Computed values

Calculations on ZrV₃N₄ (#221) with MACE-MPA-0 (machine-learned potential) yield a K_0 of 237 GPa.
With SevenNet-l3i5 (machine-learned potential), we obtain for InLiO (#111) a formation energy per atom of -0.98 eV atom⁻¹.
With PET-OMat-S (machine-learned potential), we obtain for ordered Zr₁.₅Ti₁.₅Hg (#155) (+2% biaxial strain in the (10-10) plane) a cell volume per atom of 20.3 A^3/atom.
In experiments on Sr3Hg2 (P4/mbm), a = 8.883, c = 4.553 Å (U3Si2 type). With PBE, we obtain for Sr₃Hg₂ (#127) a lattice parameter a of 9.113 Å, a unit-cell edge length c of 4.492 Å, a density of 5.912 g/cc and an average nearest-neighbor distance of 3.465 Å.
In the lab, NiS (P63/mmc) shows a Debye temperature of 373 K (calorimetric, low-temperature heat capacity). Calculations on NiS (#131) with PBEsol yield a C44 of 9.67 GPa, a VRH Poisson's ratio of 0.413, a polycrystalline longitudinal sound velocity of 5.529 km s⁻¹, a shear sound speed (polycrystalline) of 2.124 km s⁻¹ and a Debye characteristic temperature from elastic data of 289.1 K.
Calculations on AlBN₂ (#164) with LDA yield a cell volume per atom of 11.8 A^3/atom.
Calculations on CoCu₂ (#225) with r2SCAN yield a formation energy per atom of 0.62 eV atom⁻¹.
With PBEsol, we obtain for Ru₅Ni (#187) a DOS near E_F (about ±0.2 eV) of 0.956 states/eV per atom.
Calculations on CdHgAsI (#160) (-1% biaxial strain in the (0001) plane) with LDA yield a lattice parameter a of 4.394 Å, a unit-cell edge length c of 22.39 Å, a density of 6.850 g/cc, an average nearest-neighbor distance of 2.625 Å, a smallest first-neighbour distance of cadmium of 2.517 Å and a longest center-to-vertex distance in the Cd coordination polyhedron of 2.517 Å.
With r2SCAN, we obtain for Ba₂InTaO₆ (#123) a formation energy per atom of -2.91 eV atom⁻¹.
With MACE-MPA-0 (machine-learned potential), we obtain for Ge3Si3N8 (R3) (+1.5% uniaxial strain along [0001], other dimensions held) an energy relative to the unstrained structure of 3.135 meV atom⁻¹ and a stress along the uniaxial loading direction (positive for tension) of 6.129 GPa.
With PBEsol, we obtain for In2AlAs2Sb (Imm2) a cell volume per atom of 28.4 A^3/atom.
As measured, NbPO5 (Pnma) has a = 11.304, b = 5.316, c = 6.64 Å (diffraction, on the paper's own axes). Calculations on orthorhombic NbPO₅ (+2% uniaxial strain along [100]) with PBEsol yield a lattice parameter a of 11.56 Å, a lattice constant b of 5.351 Å, a unit-cell edge length c of 6.662 Å, a density of 3.285 g/cc, an average nearest-neighbor distance of 1.638 Å and a smallest first-neighbour distance of phosphorus of 1.530 Å.
When unstrained KAg3Se2 (C2/m) is measured, the volume is 23.98 Å³/atom (diffraction). Calculations on KAg3Se2 (C2/m) (+2.4% biaxial strain in the (010) plane) with PBEsol yield a cell volume per atom of 23.8 A^3/atom.
Calculations on Ba₃VMnO₈ (#160) (on the lattice of Sr3VMnO8) with PBEsol yield an average nearest-neighbor distance of 1.866 Å and an average Ba-site bond length (first coordination sphere) of 2.692 Å.
With LDA, we obtain for Zr₅C₂N₃ (#12) a DOS near E_F (about ±0.2 eV) of 0.281 states/eV per atom.
With LDA, we obtain for ordered Zr₀.₅Ti₀.₅N (#65) (+1% biaxial strain in the (010) plane) a calculated energy gap of 0.00 eV.
Calculations on ordered W₀.₃₇₅Mo₀.₆₂₅ (#5) (+2.4% biaxial strain in the (001) plane, other dimensions held) with r2SCAN yield an average nearest-neighbor distance of 2.751 Å, a smallest first-neighbour distance of tungsten of 2.751 Å and a longest center-to-vertex distance in the W coordination polyhedron of 2.804 Å.
With PBEsol, we obtain for MnFePd₆ (#123) a magnetization M of 1.09 μB/atom.
Calculations on SnCSi₂O₈ (#156) (at 6 GPa) with r2SCAN yield a calculated minimum direct band gap of 3.786 eV.
Calculations on ordered W₀.₂₅Mo₀.₇₅S₀.₇₅Te₁.₂₅ (#6) (at 1 GPa) with rev-vdW-DF2 yield a calculated energy gap of 0.65 eV.
With PBEsol, we obtain for W₃Re (#71) (+4.5% uniaxial strain along [001], other dimensions held) a lowest zone-centre optic mode frequency (negative when imaginary) of 88.19 1/cm.
As measured, NbC (Fm-3m) has a shear modulus of 167 GPa (average shear modulus), a Young's modulus of 580 GPa, a C11 of 620 GPa (rock salt, single crystal) and a C12 of 200 GPa (rock salt, single crystal). With PBE, we obtain for rock-salt NbC (Fm-3m) a DOS near E_F (about ±0.2 eV) of 0.370 states/eV per atom, an average band velocity magnitude at E_F of 8.027 10⁵ m/s, a shear modulus (VRH average) of 212.0 GPa, a VRH Young's modulus of 515.9 GPa, a C11 of 673.9 GPa and a C12 of 118.1 GPa.
Calculations on ordered Ba₀.₅Sr₀.₅TiO₃ (#6) with PBE yield an effective mass of electrons of 0.78 m_e.
Calculations on AuHgGe8 (C222) with PBEsol (remark: doubtful: it includes the strain energy of another functional's geometry) yield a formation energy per atom of 0.19 eV atom⁻¹.
With PBE, we obtain for Sr2PtTeO6 (I4/m) (at 2 GPa) a volumetric change of -1.360 %.
With LDA, we obtain for NiCdBi₈ (#21) a DOS near E_F (about ±0.2 eV) of 0.550 states/eV per atom.
Calculations on Al₃Ni₂ (#166) (+2% uniaxial strain along [0001]) with PBE yield a cell volume per atom of 13.8 A^3/atom.
With PBEsol, we obtain for HfGe₂Si₃N₈ (#5) a density of 5.671 g/cc, an average nearest-neighbor distance of 1.769 Å, a lattice parameter a of 9.551 Å, a lattice constant b of 6.624 Å, a unit-cell edge length c of 6.515 Å and a β angle of the conventional unit cell of 132.4 deg.
Calculations on MnRh2Lu (Fm-3m) with RPBE yield a calculated energy gap of 0.00 eV.
With rSCAN, we obtain for ordered In₀.₆Al₀.₄P₀.₄As₀.₆ (#160) a directionally averaged hole effective mass (harmonic mean) of 0.209 m_e.
With PET-OMat-S (machine-learned potential), we obtain for CuRuSeTe (#160) (remark: without LO-TO splitting) a highest-frequency Γ mode without LO–TO splitting of 173 1/cm.